Computed values

In₂Cu₂NiAuZr₂ in P4̄m2 | optPBE-vdW | volume 17 Å³ per atom
AgTi in R3̄m | PBEsol | volume 16 Å³ per atom; vs experimental value: AgTi (P4/mmm): volume 17.17 Å³/atom (diffraction)
SbP₃ in R3 | LAK | volume 25 Å³ per atom
Sn₃S₂Se₂Te₂ in P3m1, P3m1 ordered phase, 33% dissimilar pairs | rev-vdW-DF2 | volume 27 Å³ per atom
InAl4N2P3 in R3m, -1% biaxial strain in the (0001) plane | PBEsol | volume 17 Å³ per atom
Pd₈Mo in I4/mmm, (001)-plane biaxial strain: +1.5% | MEAM (force field) | volume 15 Å³ per atom
AlTi₅ in Cmmm, (001)-plane biaxial strain: +1.6% | EAM (force field) | volume 17 Å³ per atom
half-Heusler IrTaGe | r2SCAN+SOC | volume 18 Å³ per atom
Ni₂LaS₄ in I4₁/a, opposite spins on successive (110) layers | r²SCAN (remark: doubtful) | volume 19 Å³ per atom
ordered Ga₀.₅Al₀.₅P in P3m1 | r²SCAN | volume 20 Å³ per atom
Al₄RhCoIr in Amm2, (001)-plane biaxial strain: +2% | r²SCAN | volume 14 Å³ per atom
PbMgSSe in P6̄m2 | PBEsol | volume 23 Å³ per atom